Computed values

Crystal; Space group; System; Method; Remark; Result; experiment
Ca3Cu2Hg2P4; No. 164; -; PET-OMAD-S (machine-learned potential); without LO-TO splitting; maximum zone-center phonon frequency (no LO-TO splitting) 265 cm-1; -
MgCd2SSe2; No. 8; -; DFT-PBEsol; -; bulk modulus K 53 GPa; -
dry ice (CO2); -; at a pressure of 4 GPa; DD-RSH-CAM; -; theoretical electronic band gap 12.42 eV; -
body-centered tetragonal In; -; ε_[001] = +1%, uniaxial; DFT-PBEsol; -; "589 nm reflectivity 88.69 %; refractive index at 589 nm 1.160; imaginary refractive index (589 nm) 6.028; refractive index at 193 nm 0.115; imaginary refractive index (193 nm) 1.792"; unstrained In (I4/mmm): refractive index = 1.5 (at 800 nm)
SnS2; No. 166; -; r2SCAN+rVV10; -; "elastic modulus C33 28.70 GPa; elastic modulus C44 9.42 GPa; Poisson's ratio νH in the Hill approximation 0.237"; -
Re2CrMn3; No. 166; -; TM; doubtful: it includes the strain energy of another functional's geometry; ΔHf -0.07 eV/atom; -
Cs2GeF2Br2Cl2; No. 69; -; DFT-HSE06; -; theoretical lowest direct band-gap energy E_dir 4.034 eV; -
RbVN2; No. 227; -; HSE03; -; theoretical lowest direct band-gap energy E_dir 1.116 eV; -
PtAg2Sn4; No. 12; -; OFR2; -; density of states within about 0.2 eV of the Fermi energy 0.312 states/eV per atom; -
ScGa2InN4; Pmm2; -; MVS; -; "threshold energy for strong absorption (10 per micrometer) 3.545 eV; 589 nm reflectivity 19.27 %; refractive index at 589 nm 2.564; imaginary refractive index (589 nm) 0.035; refractive index at 193 nm 2.233; imaginary refractive index (193 nm) 1.888"; -
C6H4BBrO2; No. 15; ε_biax = -2.25% in the (001) plane; r2SCAN+D3(BJ); -; theoretical electronic band gap 3.87 eV; -
alpha-La2WO6; -; -; TASK; -; electron band mass 1.81 m_e; -
Pb2Cd3SeTe4; No. 71; -; DFT-PBEsol; -; cell volume per atom 28.6 Å³/atom; -
SrAs2Se3S; No. 1; P1 ordering, 59% unlike pairs; DFT-r2SCAN; -; cell volume per atom 29.2 Å³/atom; -
InAl3As2P2; No. 6; lattice parameters set to GaAl3As2P2 values; HSE06@PBE; -; theoretical lowest direct band-gap energy E_dir 2.112 eV; -
CaMgAuSi2; No. 119; -; r2SCAN+rVV10; -; cell volume per atom 19.1 Å³/atom; -
CaIn2Bi2; No. 194; -; MACE-MPA-0 (machine-learned potential); -; lowest ω_opt(Γ) (< 0 if imaginary) 21.98 cm-1; -
ScGe2; No. 63; ε_biax = -2.4% in the (001) plane; DFT-r2SCAN; -; cell volume per atom 17.8 Å³/atom; -
CAtN; No. 160; -; PET-MAD-S 1.6+D3(BJ) (machine-learned potential); without LO-TO splitting; maximum zone-center phonon frequency (no LO-TO splitting) 2203 cm-1; -
CS2; No. 60; -; rVV10; -; hole effective mass mh* harmonically averaged over directions 1.011 m_e; -
RuIn3; No. 136; ε_biax = +1.5% in the (110) plane; EV93; -; theoretical electronic band gap 0.30 eV; -
C22H12N2O2S; No. 2; at a pressure of 3 GPa; optB88-vdW; doubtful; electron band mass 3.98 m_e; -
Hf2Ti2SnS10; C2/m; at 4 GPa; HSE06+D3(BJ); -; theoretical lowest direct band-gap energy E_dir 1.095 eV; -
Ga5P2As2Sb; No. 5; -; GFN1-xTB (tight binding); -; Debye temperature from elastic constants 292.9 K; -
Tl2GeClBr5; No. 107; -; DFT-HSE06; -; cell volume per atom 31.3 Å³/atom; -
C8H10N2O6; P1; -; HSE06+D3; -; cell volume per atom 9.1 Å³/atom; volume = 9.63 Å³/atom (293 K, diffraction)
LiMnBi; P4/nmm; -; DFT-PBEsol; not the ground state; "ρ_calc 6.543 g cm⁻³; mean nearest-neighbor separation 2.806 Å; lattice constant a 4.516 Å; cell length c 6.742 Å; average distance from the Bi site to its 8 nearest neighbors 2.818 Å"; -
C5H4Br2OS2; No. 15; at a pressure of 4 GPa; GW (G0W0@PBE); -; theoretical electronic band gap 3.58 eV; -
CaH2; No. 136; -; SevenNet-l3i5 (machine-learned potential); -; ΔHf -0.45 eV/atom; CaH2 (orthorhombic, Pnma): formation enthalpy = -181.5 kJ/mol
Sc4PtAg3; No. 123; -; DFT-r2SCAN; -; "density of states within about 0.2 eV of the Fermi energy 0.694 states/eV per atom; isotropic shear modulus μ (Hill approximation) 34.40 GPa; Hill Young's modulus EH 92.62 GPa; elastic modulus C11 134.7 GPa; elastic modulus C12 87.08 GPa; elastic modulus C13 84.58 GPa"; -
Fe5CoNi2; No. 139; ε_biax = +1% in the (001) plane; PBEsol+DMFT; -; "max. long-lived d moment (PM state) 1.756 μB; largest unscreened (instantaneous) d-shell local moment 2.357 μB; quasiparticle mass enhancement 3.600"; -
TaCo7; Fm-3m; -; OFR2; -; "density of states within about 0.2 eV of the Fermi energy 0.928 states/eV per atom; spin polarisation in the vicinity of the Fermi level -69.34 %; maximum spin magnetic moment on a single atom 1.974 μB"; -